First-principles data

We ran DFT (PBEsol) on TaNbCo6 (Fm-3m, cubic) (remark: without LO-TO splitting) and found that its maximum zone-center phonon frequency (no LO-TO splitting) is 286 cm^-1.
We ran DFT (PBEsol) on LiPbSb (F-43m, cubic) and found that its lowest zone-center optical phonon frequency (negative if imaginary) is 103.8 cm^-1.
We ran r2SCAN meta-GGA on CaTi2Ir2 (I4/mmm, tetragonal) (at 5 GPa) and found that its atomic volume is 19 Å³/atom.
When InGa5As3Sb3 (P3m1, trigonal) (+2.4% biaxial strain in the (0001) plane, other dimensions held) is calculated with r²SCAN50, the calculated direct band gap is 2.163 eV, the ΔE vs. the undeformed cell is 16.20 meV per atom and the direction-averaged in-plane stress σip (positive for tension) is 3.942 GPa.
We ran HSE06 hybrid DFT on ZrAgNi4 (F-43m, cubic) and found that its calculated band gap Eg is 0.0 eV.
We ran SevenNet-l3i5 (machine-learned potential) on pentacopper silicide (P-62m, hexagonal) and found that its enthalpy of formation is -0.1 eV/atom.
When ZrNi6Al (P4/mmm) (at 4 GPa) is calculated with HSE06 hybrid DFT, the atomic volume is 12 Å³/atom.
When NiCuGaAl (F-43m, cubic) is calculated with optB88-vdW, the calculated band gap Eg is 0.0 eV.
We ran HSE12s on NbNiSi2 (P4/nmm, tetragonal) (remark: doubtful) and found that its lowest zone-center optical phonon frequency (negative if imaginary) is 162.5 cm^-1.
We ran DFT (PBEsol) on Ta2Sn (P6_3/mmc, hexagonal) (on the lattice of Ta2Al) and found that its average DOS within approximately ±0.2 eV of the Fermi level is 0.738 states/eV per atom.
When magnesium pyrovanadate (C2/m, monoclinic) is calculated with optB86b-vdW+U, the atomic volume is 12 Å³/atom. Measurements on Mg2V2O7 (P-1) find a volume of 12.13 Å³/atom (diffraction).
We ran MS-PBEl on wurtzite zinc sulphide (P6_3mc, hexagonal) (-1.2% uniaxial strain along [11-20]) and found that its atomic volume is 20 Å³/atom. Measurements on unstrained ZnS (P63mc) find a volume of 19.81 Å³/atom (diffraction).